Co1 O4 Tl6 (P4_2/nmc, tetragonal) by PBE+U -> unit-cell parameter a 8.115 Å, lattice parameter c 9.090 Å
Ag1 H2 Li1 O2 (Pm, monoclinic), pressurized to 12 GPa by DFT-PBEsol -> unit-cell parameter a 3.301 Å, lattice constant b 3.214 Å, lattice parameter c 4.867 Å, crystal density 4.978 g/cm^3, average nearest-neighbor distance 1.351 Å, d_min(Li–first shell) 1.864 Å
Ge1 Si3 Ta1 Ti3 (Pmm2, orthorhombic), +2.4% (001) biaxial strain by DFT-PBEsol -> unit-cell parameter a 3.662 Å, lattice constant b 4.527 Å, lattice parameter c 7.330 Å, crystal density 6.580 g/cm^3, average nearest-neighbor distance 2.574 Å, d_min(Si–first shell) 2.555 Å
RuCoPtSi6 (Imm2), +1% biaxial strain in the (100) plane by DFT-PBE -> unit-cell parameter a 3.824 Å, lattice constant b 5.985 Å, lattice parameter c 11.63 Å, crystal density 6.530 g/cm^3, average nearest-neighbor distance 2.366 Å, d_min(Ru–first shell) 2.449 Å
Mg1 S5 Zn4 (R3m, rhombohedral) by DFT-PBE -> unit-cell parameter a 3.883 Å, lattice parameter c 47.71 Å, crystal density 3.567 g/cm^3, average nearest-neighbor distance 2.366 Å
Nb4 Se8 V1 (P6_3/mmc, hexagonal), pressurized to 2 GPa by DFT (r2SCAN) -> unit-cell parameter a 6.927 Å, lattice parameter c 12.66 Å, crystal density 6.655 g/cm^3, average nearest-neighbor distance 2.547 Å, d_min(Se–first shell) 2.526 Å, longest Se bond length in the first coordination shell 2.618 Å; vs experiment: Nb4 Se8 V1 (Co1/4NbSe2 type, P63/mmc) at ambient pressure: c = 12.66 Å (powder)
tetragonal lead(II) titanate (P4mm, tetragonal), uniaxial strain ∥ [001]: +1.5% by DFT-PBEsol -> unit-cell parameter a 3.850 Å, crystal density 7.858 g/cm^3, average nearest-neighbor distance 1.987 Å, d_min(O–first shell) 1.758 Å, longest O bond length in the first coordination shell 1.966 Å, average lateral strain -0.317 %; vs experiment: unstrained PbTiO3 (macedonite, tetragonal perovskite, P4mm): density 7.82 g/cm³; unstrained PbTiO3 (tetragonal perovskite, P4mm): a = 3.9 Å (ceramic, 300 K, powder XRD)
GST-124, two-dimensional structure by DFT-PBE -> unit-cell parameter a 4.267 Å, average nearest-neighbor distance 2.989 Å, thickness d from the bottommost to the topmost atom 11.16 Å
Mo1 N2 Ti1 (P-6m2, hexagonal), pressurized to 4 GPa by DFT (r2SCAN) -> unit-cell parameter a 2.865 Å, lattice parameter c 5.396 Å, crystal density 7.436 g/cm^3, average nearest-neighbor distance 2.130 Å, mean Mo-site bond distance (CN = 6) 2.126 Å
Mo1 O6 W1 (P4mm, tetragonal) by DFT-PBE -> unit-cell parameter a 5.331 Å, lattice parameter c 4.066 Å, crystal density 5.401 g/cm^3, average nearest-neighbor distance 1.821 Å, d_min(O–first shell) 1.714 Å, longest O bond length in the first coordination shell 1.913 Å
In1 N4 Sc3 (C2/m, monoclinic), +0.8% (100) biaxial strain by DFT-PBE -> unit-cell parameter a 10.64 Å, lattice constant b 3.265 Å, lattice parameter c 5.637 Å, crystal density 5.261 g/cm^3, average nearest-neighbor distance 2.252 Å, d_min(In–first shell) 2.346 Å
Cl2 P2 Sc1 Ta1 (P-6m2, hexagonal) by r2SCAN+D3(BJ) -> unit-cell parameter a 3.126 Å, lattice parameter c 13.65 Å, crystal density 5.158 g/cm^3, average nearest-neighbor distance 2.602 Å
Al3 Cu2 Rh1 (Fmm2, orthorhombic), pressurized to 10 GPa by DFT (r2SCAN) -> unit-cell parameter a 4.575 Å, lattice constant b 8.217 Å, lattice parameter c 8.229 Å, crystal density 6.676 g/cm^3, average nearest-neighbor distance 2.379 Å, d_min(Cu–first shell) 2.287 Å
Li2 Nb1 O6 Ta1 (R-3, rhombohedral) by DFT-PBE -> unit-cell parameter a 5.210 Å, lattice parameter c 13.85 Å, crystal density 5.870 g/cm^3, average nearest-neighbor distance 1.998 Å, d_min(O–first shell) 1.995 Å, longest O bond length in the first coordination shell 2.009 Å
magnesium metagermanate (R32, rhombohedral) by DFT-PBEsol -> unit-cell parameter a 5.012 Å, lattice parameter c 13.36 Å, crystal density 4.966 g/cm^3, average nearest-neighbor distance 1.933 Å, d_min(Mg–first shell) 1.978 Å, longest Mg bond length in the first coordination shell 2.178 Å; vs experiment: MgGeO3 (ilmenite, R-3): density 4.97 g/cm³
Al2PAs (P3m1) by DFT-PBE -> unit-cell parameter a 3.964 Å, lattice parameter c 6.513 Å, crystal density 2.995 g/cm^3, average nearest-neighbor distance 2.412 Å